Calculated properties

ZnSbBiO in P4/nmm, at 3 GPa by r²SCAN → cell parameter a 3.970 Å, lattice parameter c 9.911 Å, D_calc 8.762 g/cm3, mean nearest-neighbor separation 2.533 Å, average nearest-neighbor distance at the 4-coordinate Bi site 2.774 Å
ordered MnZr₀.₅Ti₀.₅O₃ in No. 146, -0.75% biaxial strain in the (0001) plane by LDA → cell parameter a 5.141 Å, lattice parameter c 14.04 Å, D_calc 5.348 g/cm3, mean nearest-neighbor separation 1.966 Å, minimum first-shell coordination distance d_min of Ti 1.889 Å, d_max from Ti to its first coordination shell 2.068 Å
InAl₂N₃ in No. 156, -1.5% biaxial strain in the (0001) plane by GGA-PBEsol → cell parameter a 3.181 Å, lattice parameter c 8.073 Å, D_calc 4.949 g/cm3, mean nearest-neighbor separation 1.915 Å, minimum first-shell coordination distance d_min of In 2.071 Å, d_max from In to its first coordination shell 2.165 Å
β-Sb₂Te₃, at 1 GPa by PBE+D3(BJ) → cell parameter a 15.01 Å, b 4.209 Å, lattice parameter c 9.450 Å, D_calc 6.989 g/cm3, mean nearest-neighbor separation 2.886 Å, minimum first-shell coordination distance d_min of Sb 2.875 Å; vs expt.: Sb2Te3 (tetradymite, R-3m) at ambient pressure: density = 6.44 g/cm³
RuCoNi2Si8 in P2/m by LDA → cell parameter a 6.637 Å, b 3.772 Å, lattice parameter c 6.639 Å, D_calc 5.346 g/cm3, mean nearest-neighbor separation 2.300 Å, β angle of the conventional unit cell 110.2 deg
TmRe₂Fe₁₀ in No. 71 by GGA-PBE → cell parameter a 4.685 Å, b 8.414 Å, lattice parameter c 8.571 Å
ordered Ga₁.₅Al₀.₅O₃ in No. 146, +1.6% biaxial strain in the (0001) plane by r²SCAN → cell parameter a 5.009 Å, lattice parameter c 13.18 Å, D_calc 5.774 g/cm3, mean nearest-neighbor separation 1.920 Å, minimum first-shell coordination distance d_min of Ga 1.933 Å, d_max from Ga to its first coordination shell 2.104 Å
NiBrI in No. 160, +3% biaxial strain in the (0001) plane by PBE+D3(BJ) → cell parameter a 3.897 Å, lattice parameter c 17.93 Å, D_calc 5.607 g/cm3, mean nearest-neighbor separation 2.646 Å, minimum first-shell coordination distance d_min of I 2.692 Å, d_max from I to its first coordination shell 2.692 Å
Rb2GdAgI6 in Fm-3m by PBE+U → cell parameter a 12.18 Å
LiAuF₆ in No. 148, -1.6% biaxial strain in the (0001) plane by GGA-PBEsol → cell parameter a 4.990 Å, lattice parameter c 13.80 Å, D_calc 5.321 g/cm3, mean nearest-neighbor separation 1.927 Å, minimum first-shell coordination distance d_min of F 1.911 Å, d_max from F to its first coordination shell 2.039 Å; vs expt.: unstrained LiAuF6 (R-3): a = 4.995, c = 13.704 Å
LiScS₂ in No. 156, +2% biaxial strain in the (0001) plane by PBE+D3(BJ) → cell parameter a 4.005 Å, lattice parameter c 17.86 Å, D_calc 2.329 g/cm3, mean nearest-neighbor separation 2.403 Å, minimum first-shell coordination distance d_min of Sc 2.308 Å, d_max from Sc to its first coordination shell 2.810 Å
wurtzite GaSb in No. 186, -0.5% uniaxial strain along [11-20] by GGA-PBEsol → cell parameter a 4.307 Å, lattice parameter c 7.104 Å, D_calc 5.590 g/cm3, mean nearest-neighbor separation 2.639 Å, minimum first-shell coordination distance d_min of Ga 2.639 Å, d_max from Ga to its first coordination shell 2.654 Å; vs expt.: unstrained GaSb (zincblende, F-43m): density = 5.6 g/cm³ (300 K)